DFT (r2SCAN) predicts that Cd3SnSe4 (I-42m) has a volume of 31.0 Å³ per atom. PET-OMat-S (machine-learned potential) gives K₂CdO₂ (Pbcn, orthorhombic) a volume of 20.1 Å³ per atom. Experiment gives it a volume of 19.20 Å³/atom (diffraction).